First-principles data

1. ordered Mg0.25Cd0.25Zn0.5O [#6], substitutional In on the Zn site (site 2 of 2), with 25% indium: PBE+D3(BJ) theoretical largest gap near E_F 0.595 eV, theoretical HOMO-LUMO energy gap ΔE_HL 0.000 eV
2. InGaO3 [#161], substitutional P on the In site, 1-in-8 replacement: HSE06@PBE theoretical largest gap near E_F 1.942 eV, theoretical HOMO-LUMO energy gap ΔE_HL 1.599 eV [experiment: undoped InGaO3 (β-Ga2O3 type, C2/m): band gap 3.3 eV (approximate)]
3. MgS [P63mc], neutral Mg interstitial, 64-atom cell: r2SCAN theoretical largest gap near E_F 2.844 eV, theoretical HOMO-LUMO energy gap ΔE_HL 0.434 eV
4. ordered InTe0.25Se0.25S0.5 [#156], substitutional As on the Se site, 1-in-4 replacement: HSE06 theoretical largest gap near E_F 0.753 eV, theoretical HOMO-LUMO energy gap ΔE_HL 0.000 eV
5. TlGaSSe, free-standing 2D crystal: rVV10 theoretical largest gap near E_F 0.363 eV, theoretical HOMO-LUMO energy gap ΔE_HL 0.363 eV
6. LaSi2TaO8 [I-4m2], Ge substituting for Si (site 2 of 2), 1 in 6: PBE theoretical largest gap near E_F 2.891 eV, theoretical HOMO-LUMO energy gap ΔE_HL 2.891 eV
7. ordered MoSe1.5Te0.5 [#156], neutral Se antisite on the Te site, -1.5% biaxial strain in the (0001) plane, 24-atom supercell: HSE06@PBE theoretical largest gap near E_F 1.138 eV, theoretical HOMO-LUMO energy gap ΔE_HL 1.138 eV [experiment: MoSe1.5Te0.5 (alloy, P63/mmc): optical gap 1.42 eV (1 layer, photoluminescence peak)]
8. w-aluminum nitride, neutral N vacancy, supercell size: 36 atoms: SCAN theoretical largest gap near E_F 2.953 eV, theoretical HOMO-LUMO energy gap ΔE_HL 0.000 eV [experiment: undoped AlN (P63mc): band gap 6.28 eV]
9. CaAgAs [P31m], neutral As vacancy (next to 6 Ag and 3 Ca), 27-atom cell: HSE06 theoretical largest gap near E_F 0.225 eV, theoretical HOMO-LUMO energy gap ΔE_HL 0.000 eV
10. icosahedral boron arsenide (B6As), substitutional C on the B site (next to 1 As and 5 B), with 4.17% carbon: PBE theoretical largest gap near E_F 2.465 eV, theoretical HOMO-LUMO energy gap ΔE_HL 0.000 eV [experiment: undoped B6As (R-3m): band gap 3.47 eV (0 K, photoluminescence at 8-294 K)]
11. magnesium metagermanate [#8]: HSEsol theoretical largest gap near E_F 1.808 eV, theoretical HOMO-LUMO energy gap ΔE_HL 1.808 eV [experiment: MgGeO3 (Pbca): optical gap 5.68 eV (polycrystal, 295 K, diffuse reflectance)]
12. Al2SiO5 [Pnnm], Ge substituting for Al (6-fold site), 1 in 8: SCAN (remark: doubtful: the moment doesn't fit the electron count, so bands are partly filled on this k-mesh) theoretical largest gap near E_F 2.878 eV, theoretical HOMO-LUMO energy gap ΔE_HL 0.000 eV [experiment: undoped Al2SiO5 (andalusite, Pnnm): band gap 9.2 eV (300 K, normal-incidence specular reflectance)]
13. WZ aluminum arsenide: HSE06 theoretical largest gap near E_F 2.466 eV, theoretical HOMO-LUMO energy gap ΔE_HL 2.466 eV [experiment: AlAs (F-43m): band gap 2.16 eV (298 K)]
14. iron(III) tantalate [#14], neutral interstitial O, supercell size: 36 atoms: PBE theoretical largest gap near E_F 0.580 eV, theoretical HOMO-LUMO energy gap ΔE_HL 0.580 eV
15. Na2PdC2 [#164], (0001) biaxial strain ε_∥ = -1.2%, ordered-cell indexing: RPBE theoretical largest gap near E_F 0.849 eV, theoretical HOMO-LUMO energy gap ΔE_HL 0.849 eV [experiment: unstrained Na2PdC2 (P-3m1): smallest direct gap 2.09 eV (powder, diffuse reflectance)]
16. ordered Al0.5Ga0.5CuO2 [#164], neutral Al vacancy, supercell size: 32 atoms: HSE03 theoretical largest gap near E_F 1.226 eV, theoretical HOMO-LUMO energy gap ΔE_HL 0.000 eV, M_tot per cell 3 μB, maximum spin magnetic moment on a single atom 0.260 μB [experiment: undoped Al0.5Ga0.5CuO2 (alloy, R-3m): band gap 2.84 eV (optical absorption)]
17. ordered Hf0.25Zr0.25Ti0.5O2 [#21], neutral Hf antisite on the Ti site, supercell size: 36 atoms: HSE06 theoretical largest gap near E_F 4.202 eV, theoretical HOMO-LUMO energy gap ΔE_HL 4.202 eV
18. cuprite cuprous oxide, substitutional Cl on the O site, 1-in-8 replacement: PBEsol theoretical largest gap near E_F 0.568 eV, theoretical HOMO-LUMO energy gap ΔE_HL 0.000 eV [experiment: undoped Cu2O (Pn-3m): band gap 2.1 eV (298 K)]
19. Hf2SnS3Se3, substitutional Te on the Se site (site 3 of 3) in a sheet, 1-in-9 replacement: HSE06@PBE theoretical largest gap near E_F 0.966 eV, theoretical HOMO-LUMO energy gap ΔE_HL 0.966 eV
20. ceria (CeO2), substitutional La on the Ce site, with 25% lanthanum: HSE06 theoretical largest gap near E_F 3.087 eV, theoretical HOMO-LUMO energy gap ΔE_HL 0.000 eV [experiment: undoped CeO2 (fluorite, Fm-3m): band gap 3.23 eV (diffuse reflectance)]
21. SnS2 [Fd-3m], Al substituting for Sn, 12.5% Al: PBEsol0 theoretical largest gap near E_F 1.622 eV, theoretical HOMO-LUMO energy gap ΔE_HL 0.000 eV [experiment: SnS2 (P-3m1): band gap 2.1 eV (n-type)]
22. Ga3V3N8 [#6]: AM05 theoretical largest gap near E_F 0.634 eV, theoretical HOMO-LUMO energy gap ΔE_HL 0.634 eV
23. As2Se3, neutral As vacancy (6-fold site) in a sheet, 30-atom cell: LDA theoretical largest gap near E_F 0.780 eV, theoretical HOMO-LUMO energy gap ΔE_HL 0.000 eV
24. cubic perovskite barium zirconate, substitutional Hf on the Zr site, 1-in-7 replacement: HSE06@PBE theoretical largest gap near E_F 5.024 eV, theoretical HOMO-LUMO energy gap ΔE_HL 5.024 eV [experiment: BaZrO3 (Pm-3m): optical gap 4.76 eV (assuming an indirect gap, at an unstated temperature, from a Tauc plot of transmission, on a single crystal)]
25. ordered Ge0.2Si0.8C [#160]: r2SCAN theoretical largest gap near E_F 2.083 eV, theoretical HOMO-LUMO energy gap ΔE_HL 2.083 eV
26. Cd2GeSiO6 [R3], Sb substituting for Si, 1 in 4: r2SCAN theoretical largest gap near E_F 2.191 eV, theoretical HOMO-LUMO energy gap ΔE_HL 0.000 eV
27. lead-tin yellow type I [#135], substitutional Al on the Sn site, 1-in-4 replacement: r2SCAN theoretical largest gap near E_F 2.582 eV, theoretical HOMO-LUMO energy gap ΔE_HL 0.000 eV
28. Pb3SSe2 [#71], neutral interstitial S, supercell size: 30 atoms: HSE06 theoretical largest gap near E_F 0.985 eV, theoretical HOMO-LUMO energy gap ΔE_HL 0.985 eV
29. ordered Sn0.5Si0.25Ge0.25O2 [#71], neutral O vacancy (next to 1 Ge, 1 Si and 1 Sn), supercell size: 24 atoms: PBE0@PBE theoretical largest gap near E_F 3.534 eV, theoretical HOMO-LUMO energy gap ΔE_HL 3.534 eV
30. elpasolite Cs2LiLuCl6: optB88-vdW theoretical largest gap near E_F 5.106 eV, theoretical HOMO-LUMO energy gap ΔE_HL 5.106 eV
31. BiSb3Te6, neutral Te vacancy (site 1 of 6) in a sheet, supercell size: 20 atoms: PBEsol theoretical largest gap near E_F 0.426 eV, theoretical HOMO-LUMO energy gap ΔE_HL 0.426 eV
32. InGaAlN3 [P3m1], Hg substituting for In (site 1 of 2), 1 in 6: r2SCAN theoretical largest gap near E_F 0.862 eV, theoretical HOMO-LUMO energy gap ΔE_HL 0.000 eV